Computed values

Task: estimate the PET-OMat-S (machine-learned potential) result for Ga2Al3YN6 in P3m1 ((0001) plane strained biaxially by -2.4%).
Answer: volume 9.5 Å³/atom

Q: What does r²SCAN give for AlGa5P4As2 in Cm?
A: The volume is 21.1 Å³/atom.

Task: estimate the GGA-PBE result for Ga3W2 in P4/m.
Answer: volume 15.6 Å³/atom

Task: estimate the GGA-PBE result for strontium lanthanum gallate in I4mm.
Answer: volume 13.8 Å³/atom

Q: What does PET-OMAD-S (machine-learned potential) give for InGaBSb3 in P3m1?
A: The Voigt–Reuss–Hill shear modulus is 16.04 GPa, the E_Hill is 43.82 GPa, the elastic stiffness coefficient c11 is 80.55 GPa, the elastic stiffness coefficient c12 is 33.37 GPa, the elastic stiffness coefficient c13 is 37.56 GPa and the elastic stiffness coefficient c33 is 119.7 GPa.

Task: estimate the MACE-MPA-0 (machine-learned potential) result for Ga6SbBi5 in Pmm2.
Answer: volume 32.1 Å³/atom

Task: estimate the GGA-PBEsol result for ordered Rb0.5Li0.5TaO3 in Fm-3m.
Answer: volume 12.6 Å³/atom

Task: estimate the GGA-PBEsol result for CdHgSTe in P3m1 (-0.5% biaxial strain in the (0001) plane).
Answer: lattice constant a 4.352 Å, c lattice constant 7.200 Å, calculated density 6.647 g/cm3, average distance from each atom to its closest neighbor 2.601 Å, minimum distance from S to its nearest neighbors 2.514 Å and first-shell S bond distance (max.) 2.620 Å

Task: estimate the HSE06@PBE result for KRbSe3 in Cmc21 (using the RbKS3 cell parameters).
Answer: theoretical energy gap 1.50 eV

Task: estimate the LDA result for GeTiCSn in P3m1.
Answer: DOS near E_F (about ±0.2 eV) 0.735 states/eV per atom

Task: estimate the GGA-PBEsol result for BiAlO4 in P-421m (using the AlNbO4 cell parameters).
Answer: average distance from each atom to its closest neighbor 1.920 Å and mean bond length between the Bi site and its 6 nearest neighbours 2.056 Å

Task: estimate the rVV10 result for Ge2SbScTe5 in P3m1 (+2.4% biaxial strain in the (0001) plane).
Answer: volume 31.0 Å³/atom

Task: estimate the GFN1-xTB (tight binding) result for CSi3 in P3m1.
Answer: minimum optical phonon frequency ω_min at the Γ point (imaginary modes negative) 126.7 1/cm

Q: What does r²SCAN give for Ti3Nb2C2N3 in Imm2 (-0.75% biaxial strain in the (001) plane)?
A: The DOS near E_F (about ±0.2 eV) is 0.395 states/eV per atom, the energy relative to the unstrained structure is 2.282 meV atom⁻¹ and the average in-plane stress (tensile positive) is -4.485 GPa.

Task: estimate the PW91 result for a two-dimensional crystal of TiMoS4.
Answer: theoretical energy gap 0.00 eV

Q: What does GW (G0W0@PBE) give for ScGe2SbSe5 in P3m1?
A: The theoretical energy gap is 0.90 eV.

Q: What does LDA give for PdMn3 in Pmm2?
A: The calculated density is 10.13 g/cm3, the average distance from each atom to its closest neighbor is 2.416 Å, the lattice constant a is 2.531 Å, the lattice parameter b is 3.979 Å, the c lattice constant is 4.415 Å and the mean bond length between the Mn site and its 12 nearest neighbours is 2.501 Å.

Task: estimate the HSE result for a two-dimensional crystal of ordered WSe1.5Te0.5.
Answer: theoretical smallest valence-to-conduction band gap at the same k-point 1.911 eV

Task: estimate the SCAN result for NbTiCN in R3m.
Answer: DOS near E_F (about ±0.2 eV) 0.324 states/eV per atom and mean Fermi velocity ⟨v_F⟩ 6.653 10⁵ m/s

Q: What does r²SCAN give for TiHf2O6 in Immm (remark: doubtful)?
A: The m_e* is 2.75 mₑ.

Q: What does GGA-PBEsol give for In2GaAlS6 in P-6m2?
A: The enthalpy of formation is -0.64 eV/atom.

Task: estimate the GGA-PBEsol result for ordered Ta0.5Nb0.5N in P3m1.
Answer: DOS near E_F (about ±0.2 eV) 0.249 states/eV per atom and mean Fermi velocity ⟨v_F⟩ 3.351 10⁵ m/s

Q: What does MACE-MPA-0 (machine-learned potential) give for Ag3LaBa2O7 in Pmmm?
A: The volume is 16.4 Å³/atom.

Q: What does MACE-MPA-0 (machine-learned potential) give for RuTiCo2Si8 in Pmm2?
A: The volume is 14.2 Å³/atom.

Task: estimate the RPBE result for NbTiSr2O6 in Fm-3m.
Answer: DOS near E_F (about ±0.2 eV) 0.208 states/eV per atom

Q: What does GGA-PBEsol give for ordered In0.5Al0.5P0.5As0.5 in P3m1?
A: The volume is 24.1 Å³/atom.

Q: What does MACE-MPA-0 (machine-learned potential) give for sodium lanthanum titanate in P4/mmm?
A: The Voigt–Reuss–Hill shear modulus is 95.52 GPa, the E_Hill is 245.3 GPa, the elastic stiffness coefficient c11 is 330.8 GPa, the elastic stiffness coefficient c12 is 100.6 GPa, the elastic stiffness coefficient c13 is 130.3 GPa and the elastic stiffness coefficient c33 is 319.3 GPa.

Task: estimate the WC result for a two-dimensional crystal of lead sulfide.
Answer: theoretical energy gap 1.49 eV

Q: What does PBE+D3(BJ) give for TaMoS4 in P-6m2?
A: The lattice constant a is 3.227 Å, the c lattice constant is 12.00 Å, the calculated density is 6.216 g/cm3, the average distance from each atom to its closest neighbor is 2.433 Å, the minimum distance from Mo to its nearest neighbors is 2.415 Å and the first-shell Mo bond distance (max.) is 2.415 Å.

Q: What does GGA-PBEsol give for TiNbRuAl in F-43m (at 5 GPa)?
A: The DOS near E_F (about ±0.2 eV) is 1.226 states/eV per atom and the mean Fermi velocity ⟨v_F⟩ is 2.588 10⁵ m/s.

Q: What does EAM (force field) give for NiPdPtFe in Pmmm (remark: without LO-TO splitting)?
A: The highest phonon wavenumber at q = 0 (without LO–TO splitting) is 254 1/cm.

When W0.5Mo0.5S2 (alloy, P63/mmc) is measured, the band gap is 1.4 eV (photoluminescence at ambient conditions).
Task: estimate the GW (G0W0@PBE) result for ordered W0.5Mo0.5S2 in P-6m2.
Answer: theoretical energy gap 1.28 eV